{"formula": "LaTiO3", "sg": "R-3c", "case": "at 2 GPa", "xc": "DFT (r2SCAN)", "calculated Eg [eV]": 0.0, "observed": "LaTiO3 (Pnma) at ambient pressure: band gap = 0.2 eV (300 K, optical conductivity)"}
{"formula": "W3MoSe6Te2", "sg": "P3m1", "case": "+1.5% biaxial strain in the (0001) plane", "xc": "DFT (LDA)", "volume per atom [A^3/atom]": 21}
{"formula": "CsCl-type MgPd", "case": "+1% uniaxial strain along [001]", "xc": "PET-MAD-S 1.6 (machine-learned potential)", "volume per atom [A^3/atom]": 16, "observed": "unstrained MgPd (Pm-3m): volume = 15.19 Å³/atom (diffraction)"}
{"formula": "TiCo2Al", "sg": "P4/mmm", "case": "-2.4% uniaxial strain along [001]", "xc": "DFT (LDA)", "electronic DOS in a window of about ±0.2 eV centered on the Fermi energy [states/eV per atom]": 0.583, "mean Fermi speed [10⁵ m/s]": 3.291, "energy relative to the unstrained structure [meV per atom]": 5.181, "σ (uniaxial, tension positive) [GPa]": -7.026}
{"formula": "titanium orthosilicate", "sg": "F-43m", "case": "at 3 GPa", "xc": "GW (G0W0 from PBE)", "calculated Eg [eV]": 7.2}
{"formula": "hexagonal GST147", "sg": "P-3m1", "case": "-0.8% biaxial strain in the (0001) plane", "xc": "HSE06@PBE", "remark": "doubtful: the step to a band edge, which was taken from another method's bands, may not hold here", "calculated Eg [eV]": 0.3, "observed": "GeSb4Te7 (amorphous): optical gap = 0.5 eV (film, optical transmission)"}
{"formula": "indium(II) telluride", "case": "isolated sheet", "xc": "SevenNet-0 (machine-learned potential)", "mean in-plane stiffness (2D Young's modulus) [N/m]": 27.77}
{"formula": "Sc2In2AlN5", "sg": "R3m", "case": "+1.6% biaxial strain in the (0001) plane, other dimensions held", "xc": "DFT-PBEsol", "average nearest-neighbour interatomic distance [Å]": 2.238, "shortest Sc nearest-neighbour distance [Å]": 2.239, "longest Sc bond length in the first coordination shell [Å]": 2.268}